First-principles data

At the LAK level, InGa2AsSb2 [P3m1] (+0.75% shear strain between [0001] and [1-100]) shows a DOS near E_F (about ±0.2 eV) of 0.044 states/eV per atom. At the DFT-PBEsol level, SnPbGe2 [P-4m2] shows a density of states at the Fermi level of 0.105 states/eV per atom. According to DFT-PBE, SnSiC2 [P3m1] has an effective mass of electrons of 0.34 m₀. At the vdW-DF-C09 level, TaSbO5 [Pm] shows a harmonic mean of the directional hole effective masses of 1.868 m₀. At the DFT-PBEsol level, PdIn3 [P63/mmc] shows a cell volume per atom of 24.6 Å³/atom. At the DFT-r2SCAN level, CrSi2 (chromium disilicide) [P6422] (-0.75% (0001) biaxial strain) (remark: without LO-TO splitting) shows a top zone-centre optical mode of 497 cm^-1. Experimentally, CrSi2 (P6222) has a highest zone-centre phonon of 456 cm⁻¹ (the highest Raman-active mode, at 295 K, by Raman spectroscopy, on a single crystal). At the DFT-PBEsol level, a sheet of Al2SeS (+2% biaxial strain in its plane) shows an ionization potential (IP) of 5.98 eV. At the DFT-PBEsol level, YBaCuRuO5 [P4mm] (+0.8% (001) biaxial strain) (remark: doubtful) shows a largest on-site spin moment of 0.359 μB. According to GW (G₀W₀@PBEsol), SrTiO3 [Amm2] (+2% biaxial strain in the (010) plane) has a calculated band gap of 3.79 eV. As measured, unstrained SrTiO3 (perovskite, Pm-3m) has a band gap of 3.1 eV (indirect). At the DFT-PBEsol level, La2YLuO6 [P3m1] ((0001) in-plane biaxial strain of -2.25%, no out-of-plane cell relaxation) shows an average nearest-neighbor distance ⟨d_NN⟩ of 2.258 Å, a minimum first-shell distance around Lu of 2.124 Å and a longest Lu–neighbour distance in the first coordination sphere of 2.159 Å. At the revPBE+U level, DyRh3C [Pm-3m] shows a cell volume per atom of 14.8 Å³/atom. At the DFT-PBEsol level, Sr2RuNbO6 [P4/mmm] shows a cell volume per atom of 12.4 Å³/atom. At the DFT-PBE level, K2FeCoSe4 [C2] shows an E_form of -0.67 eV/atom. At the DFT-PBEsol level, SrH2 [Pnma] (on the lattice of BaH2) (remark: doubtful) shows a harmonic mean of the directional hole effective masses of 2.486 m₀. At the SCAN level, Ti2GeSi3 [Aem2] (keeping the W2GeSi3 lattice) shows a DOS near E_F (about ±0.4 eV) of 0.718 states/eV per atom. At the MACE-MPA-0 (machine-learned potential) level, HfRuB [P-62m] shows a modulus of rigidity (Hill average) of 116.0 GPa, an E_Hill of 295.3 GPa, an elastic stiffness c11 of 379.6 GPa, an elastic stiffness c12 of 133.5 GPa, an elastic stiffness c13 of 149.0 GPa and an elastic stiffness c33 of 324.6 GPa. At the PET-MAD-S 1.6 (machine-learned potential) level, NaInTe2 [I4/mcm] shows an E_form of -0.76 eV/atom. According to SevenNet-0 (machine-learned potential), 4H-silicon carbide (initialized in the P63mc phase) has an E_form of -0.28 eV/atom. In experiments on it, the formation enthalpy is -66.6 kJ/mol (4H). According to DFT-PBE, W2Ta [Fmmm] has an E_form of -0.07 eV/atom. According to DFT-PBE, PtSnTa2Se8 [P3m1] has a DOS near E_F (about ±0.4 eV) of 0.330 states/eV per atom. At the HSE06@PBE level, SnSi3C4 [Amm2] (under uniaxial strain of +1.6% in the [100] direction, other dimensions fixed) shows a calculated band gap of 1.83 eV. According to AM05, beta-CoGa (under uniaxial strain of -3.6% in the [110] direction, other dimensions fixed) has a calculated band gap of 0.00 eV. At the EAM (force field) level, L10 NiPt shows a cell volume per atom of 12.6 Å³/atom. According to GFN1-xTB (tight binding), SnSi5C6 [Pm] has a frequency of the lowest Γ-point optical mode (negative values denote imaginary frequencies) of 122.4 cm^-1. According to DFT-PBE, SnS2 (tin disulfide) [I-42d] has a calculated minimum direct energy gap of 1.876 eV. Experimentally, SnS2 (P-3m1) has a smallest direct gap of 2.88 eV (optical measurement). At the DFT (LDA) level, low cristobalite (silica) shows a frequency of the lowest Γ-point optical mode (negative values denote imaginary frequencies) of 45.80 cm^-1, a mean high-frequency relative permittivity of 2.315, a n_∞ (orientational average) of 1.521 and an extraordinary minus ordinary refractive index of -0.005. When SiO2 (P43212) is measured, the electronic permittivity is 2.2 (along c), the refractive index is 1.484 (α-cristobalite, at 589.2 nm) and the size of the birefringence is 0.003 (α-cristobalite, at 589 nm, approximate value). According to PBE+D3(BJ), In2TeSe [Cm] (-1.6% strain applied along the [100] axis) has a longest In–neighbour distance in the first coordination sphere of 2.843 Å and a ⟨ε_⊥⟩ of 0.453 %. According to DFT (LDA), Sc3AlN4 [Cmmm] (-1% uniaxial strain along [001]) has a cell volume per atom of 10.2 Å³/atom. At the rigid-ion Morse (force field) level, Mg2Zn3O5 [Imm2] (-0.5% (001) biaxial strain) shows a strain energy per atom of 0.133 meV per atom and a mean in-plane stress (negative in compression) of -0.367 GPa. According to rSCAN, merenskyite (palladium ditelluride) has a DOS near E_F (about ±0.2 eV) of 0.461 states/eV per atom. At the DFT-PBE level, Sr2AlSbO6 [Fm-3m] shows a frequency of the lowest Γ-point optical mode (negative values denote imaginary frequencies) of -90.15 cm^-1, a mean high-frequency relative permittivity of 4.000, a n_∞ (orientational average) of 2.000 and an extraordinary minus ordinary refractive index of 0.000. At the DFT-PBE level, cubic PbTiO3 [Pm-3m] (started as Pm-3m) (remark: without LO-TO splitting) shows a top zone-centre optical mode of 462 cm^-1. When PbTiO3 (tetragonal, P4mm) is measured, the highest zone-centre phonon is 794 cm⁻¹ (single crystal, A1(LO3) mode, Raman).